First-principles data

| Compound | Space group | Case | lab value | Method | Remark | Result |
|---|---|---|---|---|---|---|
| monoclinic O5VW | C2/c | - | - | HISS | - | computed energy band gap 0.00 eV |
| MgIn2Se4 | Fd-3m | - | - | MACE-MPA-0+D3(BJ) (machine-learned potential) | - | V/N 25.6 Å^3/atom |
| triclinic GaNbO4 | P1 | - | - | AM05 | doubtful: it includes the strain energy of another functional's geometry | formation energy -2.40 eV atom⁻¹ |
| orthorhombic NbTa2W5 | Cmmm | - | - | PBEsol | - | density of states within about 0.4 eV of the Fermi energy 0.519 states/eV per atom; VRH shear modulus G 116.6 GPa; polycrystalline Young's modulus (Hill) 306.8 GPa; max. Γ phonon freq. (computed cell) 268.5 cm^-1; configurational energy (I4/mmm ordering taken as zero) 6.156 meV per atom; Voigt-Reuss-Hill Poisson ratio ν_VRH 0.315 |
| rhombohedral Al2BiSb | R-3m | - | - | r2SCAN | - | V/N 24.8 Å^3/atom |
| CO2-III | - | - | - | M11 | - | computed direct gap E_g,dir 14.12 eV |
| BaSrCrNbO6 | F-43m | spins alternating (111) planes | - | PBEsol | - | largest local magnetic moment (spin contribution) 2.545 μ_B; total energy with respect to the ferromagnetically initialized calculation -74.51 meV per Cr atom |
| Zr2VCu3 | P4/mmm | - | - | r2SCAN | doubtful: the cells may be in different spin or electronic states, so their differences needn't come from the stated change | unit cell dimension a 3.055 Å; unit cell dimension c 10.02 Å; average distance from the V site to its 8 nearest neighbors 2.527 Å |
| hexagonal AsC2CuMn4 | P-6m2 | fixed Mn4AuC2As cell | - | PBEsol | - | transverse sound velocity v_t of the polycrystalline aggregate 3.102 km/s; θ_D from elastic constants 460.9 K |
| monoclinic ClISc | C2/m | - | - | HSE06+D3(BJ) | - | computed energy band gap 0.00 eV |
| tetragonal N5Sc4Zr | I4/m | ε_biax = -0.5% in the (100) plane | - | HSE06 | - | V/N 11.3 Å^3/atom |
| cubic HfO4Si | F-43m | +1.2% [110] uniaxial strain | - | G0W0+BSE | - | exciton binding energy (lowest direct state) 1.243 eV; refractive index at 589 nm including excitonic effects 1.583 |
| IrCo2Cu2Al | Imm2 | - | - | vdW-DF | - | total magnetic moment per atom 0.50 μB/atom |
| tetragonal InPd6V | P4/mmm | at 2.5 GPa | - | r2SCAN | - | relative volume change -1.397 % |
| orthorhombic As4B2In3Sb | Imm2 | -1.2% [100] uniaxial strain | - | r2SCAN | - | distance from In to its farthest first-shell neighbor 2.785 Å; average transverse strain 0.379 % |
| tetragonal In8O8STe3 | P4/mmm | - | - | MACE-MPA-0 (machine-learned potential) | without LO-TO splitting | maximum zone-center phonon frequency (no LO-TO splitting) 572 cm^-1 |
| tetragonal Ir8Mg | I4/mmm | - | - | GFN1-xTB (tight binding) | without LO-TO splitting | maximum zone-center phonon frequency (no LO-TO splitting) 187 cm^-1 |
| Ir7Hg | Fm-3m | -0.5% biaxial strain in the (111) plane | - | PET-MAD-S 1.6 (machine-learned potential) | - | V/N 14.7 Å^3/atom |
| triclinic GeHgLi2S3Se | P1 | ordered, space group P1, 50% unlike pairs | - | AM05 | doubtful: it includes the strain energy of another functional's geometry | configurational energy (Cm ordering taken as zero) 8.349 meV per atom |
| rhombohedral Al4GaN2P3 | R3m | under biaxial strain of +1.6% in the (10-10) plane, other dimensions fixed | - | PET-MAD-S 1.6 (machine-learned potential) | - | energy difference ΔE with respect to the unstrained lattice 6.849 meV per atom; avg. in-plane stress (+ = tension) 4.038 GPa |
| MgCuSb2 | P4/nmm | - | - | r2SCAN | - | computed energy band gap 0.00 eV |
| rhombohedral ordered Cd0.25Zn0.75O | R-3m | ε_biax = +2% in the (0001) plane | Cd0.25Zn0.75O (alloy, P63mc): band gap = 2.46 eV (film, near-band-edge luminescence) | PBEsol+D3 | - | computed direct gap E_g,dir 0.382 eV |
| MnRhAgSn | F-43m | - | - | PBEsol | - | incompressibility 146 GPa |
| tetragonal CdMoZr2 | P4/mmm | - | - | PET-MAD-S 1.6 (machine-learned potential) | - | V/N 20.4 Å^3/atom |
| CrFBr2 | Immm | - | - | HSE06 | - | largest local magnetic moment (spin contribution) 2.979 μ_B |
| Ni2Mn | P-3m1 | - | - | PBEsol+SOC | not the ground state | density of states within about 0.2 eV of the Fermi energy 1.422 states/eV per atom; largest local magnetic moment (spin contribution) 2.636 μ_B; maximum absolute site-resolved orbital moment m_orb 0.009 μ_B |
| Be2HgZn2Se5 | R3m | -0.75% uniaxial strain along [11-20] | - | PBEsol | - | effective mass of electrons 0.11 m₀ |
| orthorhombic RuSb | Pnma | ε_biax = +1.6% in the (010) plane | unstrained RuSb (Pnma): volume = 18.15 Å³/atom (diffraction) | CHGNet 0.3.0 (machine-learned potential) | doubtful: it relaxed to a cell whose proportions differ from the given one's by over 8% | V/N 18.8 Å^3/atom |
| rhombohedral Al4Co2Ru | R3m | - | - | HSE06 | doubtful: it includes the strain energy of another functional's geometry | formation energy -0.17 eV atom⁻¹ |
| rhombohedral Pt7Ta6 | R-3m | - | - | r2SCAN | - | elastic constant C33 463.5 GPa; elastic constant C44 32.29 GPa; Voigt-Reuss-Hill Poisson ratio ν_VRH 0.362 |
| rhombohedral HgSSe5Zn5 | R3 | - | - | Stillinger-Weber (force field) | - | elastic constant C44 26.79 GPa; Voigt-Reuss-Hill Poisson ratio ν_VRH 0.324; longitudinal sound velocity v_l (polycrystalline) 4.416 km/s; transverse sound velocity v_t of the polycrystalline aggregate 2.254 km/s; θ_D from elastic constants 264.2 K |
| orthorhombic ordered MgSe0.125Te0.875 | Pmm2 | +1.5% [010] uniaxial strain | - | mTASK | - | computed direct gap E_g,dir 4.699 eV |